Calculated properties

- rock-salt ScSb: DFT (r2SCAN) mean atomic volume 26 A^3/atom [experiment: volume = 25.14 Å³/atom (diffraction)]
- FeCo<sub>2</sub>Ni in No. 187: SevenNet-l3i5 (machine-learned potential) mean atomic volume 11 A^3/atom
- WGeSi in No. 65, +1.2% biaxial strain in the (001) plane: SevenNet-l3i5 (machine-learned potential) mean atomic volume 15 A^3/atom
- ScCu<sub>2</sub>GaO<sub>4</sub> in No. 164: DFT (PBE) mean atomic volume 12 A^3/atom